DFT (PBEsol) predicts that Y-124 (Y-124) has a spin moment of copper of 0.00 μ_B.

MS2 gives T′-Nd2CuO4 in I4/mmm (remark: 4f moments left out) a spin moment of copper of 0.54 μ_B. In the lab, it shows an ordered moment of 0.46 μB (for Cu, 80 K, neutron powder diffraction).